According to r2SCAN+rVV10, Ti13Ba2O22 [No. 64] has a volume of 11 Å³/atom. When it is measured, the volume is 11.20 Å³/atom (diffraction).